r2SCAN gives PmYbS3 [Cmcm] a cell volume per atom of 23.1 Å³ per atom.

r2SCAN gives Li<sub>2</sub>ScInO<sub>4</sub> [P2/m, No. 10] a cell volume per atom of 10.5 Å³ per atom.

r2SCAN predicts that Mn<sub>6</sub>AlP<sub>4</sub> [P-6m2, No. 187] has a cell volume per atom of 12.6 Å³ per atom.

r2SCAN gives Hf<sub>3</sub>Pd<sub>2</sub>Ga<sub>4</sub> [C2/m, No. 12] a cell volume per atom of 17.0 Å³ per atom.

r2SCAN+rVV10 gives Cu<sub>2</sub>(SeH)Se [C2/m, No. 12] a cell volume per atom of 17.0 Å³ per atom.

r2SCAN gives Cr<sub>3</sub>CoIr<sub>12</sub> [P4/mmm, No. 123] a cell volume per atom of 13.7 Å³ per atom.

r2SCAN gives Hf<sub>3</sub>CrNi<sub>12</sub> [P4/mmm, No. 123] a cell volume per atom of 12.2 Å³ per atom.

Experimentally, CH6N2 (P21/c) has a volume of 8.02 Å³/atom (diffraction). r2SCAN+rVV10 gives CH<sub>6</sub>N<sub>2</sub> [P2<sub>1</sub>/c, No. 14] a cell volume per atom of 7.4 Å³ per atom.

r2SCAN+rVV10 predicts that K2AsBr5 [I4mm, #107] has a cell volume per atom of 33.5 Å³ per atom.

r2SCAN gives Sc<sub>3</sub>SiN [P4/mbm, No. 127] a cell volume per atom of 16.3 Å³ per atom.

In experiments on MnGeO3 (Pbca), the volume is 12.20 Å³/atom (diffraction). r2SCAN+U gives MnGeO3 [Pmma] a cell volume per atom of 10.3 Å³ per atom.

r2SCAN predicts that CoPt2Zn [I4/mmm] has a cell volume per atom of 13.8 Å³ per atom.

r2SCAN+rVV10 gives Rb<sub>2</sub>CmCl<sub>5</sub> [Pnma, No. 62] a cell volume per atom of 28.8 Å³ per atom.

r2SCAN+U gives Rb2CuCo3F12 [P-1] a cell volume per atom of 15.0 Å³ per atom.

r2SCAN gives NiCoTe<sub>6</sub> [R-3, No. 148] a cell volume per atom of 23.7 Å³ per atom.

r2SCAN+rVV10 gives CsTm<sub>5</sub>Te<sub>8</sub> [C2/m, No. 12] a cell volume per atom of 35.0 Å³ per atom.